Calculated properties

Within r2SCAN+SOC, Ag₂CuAl₂ in Imm2 is found to have a calculated bandgap of 0.00 eV. Within HSEsol, the (110) facet of fluorite-type RaF₂ (thickness t = 9.0 Å) is found to have a calculated bandgap of 6.91 eV. Within HSE, a two-dimensional crystal of PbO in Pnma (thickness 1 layer) is found to have a calculated bandgap of 3.40 eV. Experiment gives bulk PbO (phase not stated) a band gap of 1.9 eV (298 K). Within TM, the (100) facet of NaOsO₃ in Pnma (thickness t = 10.7 Å) is found to have a calculated bandgap of 0.00 eV. In the lab, bulk NaOsO3 (Pnma) shows a band gap of 0.1 eV (extrapolated to 0 K, by optical conductivity). The (110) facet of Hf₂Zn₂Ga in Cmmm (thickness t = 8.0 Å) was studied in HSE12+SOC, where its calculated bandgap equals 0.00 eV. Mn₄OsGe in Cmmm was studied in r2SCAN+rVV10, where its calculated bandgap equals 0.00 eV. Within r²SCAN, the (110) surface of CrTiCN in P4mm (10.4 Å film) is found to have a calculated bandgap of 0.00 eV. Hf₂ZnC in P6₃/mmc was studied in HSE, where its calculated bandgap equals 0.00 eV. Hf2Pt3Pd in P4mm was studied in HSE12s, where its calculated bandgap equals 0.00 eV. The (100) facet of SrRhGe₃ in I4mm (thickness t = 8.8 Å) was studied in HISS, where its calculated bandgap equals 0.00 eV. Within HSE, the (001) facet of BaCdS₂ in Pnma (thickness t = 20.7 Å) is found to have a calculated bandgap of 2.48 eV. The (10-10) surface of Pd6SnSb2 in P-62m (6.4 Å film) was studied in MS-PBEl, where its calculated bandgap equals 0.00 eV. Hf2Ni2GaSb in I-42d was studied in HSE, where its calculated bandgap equals 0.61 eV. Within HSE03, the (100) facet of Ni₂Si in P4/nmm (thickness t = 8.5 Å) is found to have a calculated bandgap of 0.00 eV. Experimentally, bulk Ni2Si (Pnma) has a band gap of 0 eV (metallic, no gap). Within HISS, the (101̄0) facet of Mg₃VRh₄ in R3̄m (thickness t = 3.7 Å) is found to have a calculated bandgap of 0.00 eV. The (10-10) surface of WTi2O6 in P-31m (12.9 Å film) was studied in HSE, where its calculated bandgap equals 0.00 eV. The (101) facet of AgPbSeF in P4/nmm (thickness t = 11.2 Å) was studied in r2SCAN+SOC, where its calculated bandgap equals 1.17 eV. Within mBEEF, Ti₂MoAu in P4/mmm is found to have a calculated bandgap of 0.00 eV. A two-dimensional crystal of Cu₂CrSe₄ in P4̄2m (layer count 2) was studied in rev-vdW-DF2 (remark: doubtful: the gap is so narrow that the bands may be crossed or inverted), where its calculated bandgap equals 0.08 eV. Within HSE12s, the (110) facet of K₂Se₅ in C2/m (thickness t = 12.3 Å) is found to have a calculated bandgap of 2.07 eV. Cs₂N₃Br in P4/mbm was studied in HSEsol, where its calculated bandgap equals 5.04 eV. The (010) surface of BaSr4O5 in C2/m (3.7 Å film) was studied in HISS, where its calculated bandgap equals 3.50 eV. Within MVS, the (110) surface of Sc4GeTe4 in C2/m (15.1 Å film) is found to have a calculated bandgap of 0.45 eV. The (10-10) surface of Rh2Ga2Ge in P-3m1 (14.3 Å film) was studied in N12, where its calculated bandgap equals 0.00 eV.